First-principles data

cobalt nickel silicide (CoNi3Si8) [Pmmm]
functional: DFT-r2SCAN
lattice constant a: 3.790 angstrom
length of lattice vector b: 5.315 angstrom
cell length c: 7.585 angstrom
ρ: 4.996 g/cm3
mean distance to the closest neighbouring atom: 2.300 angstrom
shortest Ni nearest-neighbour distance: 2.306 angstrom

ScMn6Sn4Ge2 [P6/mmm]
functional: DFT-PBE
lattice constant a: 5.308 angstrom
cell length c: 8.605 angstrom
ρ: 7.865 g/cm3
mean distance to the closest neighbouring atom: 2.621 angstrom

hafnium titanium silicide (HfTi5Si6) [Pmmm], at 20 GPa
functional: DFT-r2SCAN
lattice constant a: 3.584 angstrom
length of lattice vector b: 3.949 angstrom
cell length c: 11.22 angstrom
ρ: 6.130 g/cm3
mean distance to the closest neighbouring atom: 2.574 angstrom
shortest Ti nearest-neighbour distance: 2.551 angstrom

Ge4SSe3 [Pm], -2% biaxial strain in the (001) plane
functional: rev-vdW-DF2
lattice constant a: 4.284 angstrom
length of lattice vector b: 3.763 angstrom
cell length c: 10.95 angstrom
ρ: 5.264 g/cm3
mean distance to the closest neighbouring atom: 2.533 angstrom
shortest Ge nearest-neighbour distance: 2.442 angstrom

CaAl2Si2-type BaCd2As2
functional: DFT-PBE
lattice constant a: 4.590 angstrom
cell length c: 7.755 angstrom
ρ: 6.009 g/cm3
mean distance to the closest neighbouring atom: 2.892 angstrom
experimental value: a = 4.513, c = 7.674 Å

SnGeTe2 [R-3m]
functional: DFT-PBEsol
lattice constant a: 4.305 angstrom
cell length c: 21.19 angstrom
ρ: 6.540 g/cm3
mean distance to the closest neighbouring atom: 3.013 angstrom
shortest Sn nearest-neighbour distance: 3.127 angstrom
longest Sn–neighbour distance in the first coordination sphere: 3.127 angstrom

Al2PAs [P3m1], -0.75% biaxial strain in the (0001) plane
functional: DFT-r2SCAN
lattice constant a: 3.914 angstrom
cell length c: 19.40 angstrom
ρ: 3.095 g/cm3
mean distance to the closest neighbouring atom: 2.391 angstrom
shortest Al nearest-neighbour distance: 2.372 angstrom
longest Al–neighbour distance in the first coordination sphere: 2.454 angstrom

CoNi2Si6 [I4/mmm]
functional: DFT-PBEsol
lattice constant a: 3.790 angstrom
cell length c: 16.08 angstrom
ρ: 4.960 g/cm3
mean distance to the closest neighbouring atom: 2.308 angstrom

K2TeOF4 [Cmcm], at 20 GPa
functional: DFT-r2SCAN
lattice constant a: 5.932 angstrom
length of lattice vector b: 11.32 angstrom
cell length c: 5.966 angstrom
ρ: 4.935 g/cm3
mean distance to the closest neighbouring atom: 2.076 angstrom
shortest F nearest-neighbour distance: 2.020 angstrom
experimental value: K2TeOF4 (Cmcm): a = 6.3, b = 13.989, c = 6.517 Å (diffraction, on the paper's own axes)

AgCu3Ni2Sn2 intermetallic [Amm2], at 8 GPa
functional: DFT-PBE
lattice constant a: 4.324 angstrom
length of lattice vector b: 5.580 angstrom
cell length c: 9.265 angstrom
ρ: 9.706 g/cm3
mean distance to the closest neighbouring atom: 2.600 angstrom
shortest Cu nearest-neighbour distance: 2.545 angstrom

GaAl2AsSb2 [Imm2]
functional: DFT-PBEsol
lattice constant a: 4.247 angstrom
length of lattice vector b: 12.72 angstrom
cell length c: 5.983 angstrom
ρ: 4.543 g/cm3
mean distance to the closest neighbouring atom: 2.532 angstrom

lead titanium tin oxide (Pb2TiSnO6) [I4mm]
functional: DFT-PBEsol
lattice constant a: 5.657 angstrom
cell length c: 8.084 angstrom
ρ: 8.690 g/cm3
mean distance to the closest neighbouring atom: 2.076 angstrom
shortest Ti nearest-neighbour distance: 1.875 angstrom
longest Ti–neighbour distance in the first coordination sphere: 2.051 angstrom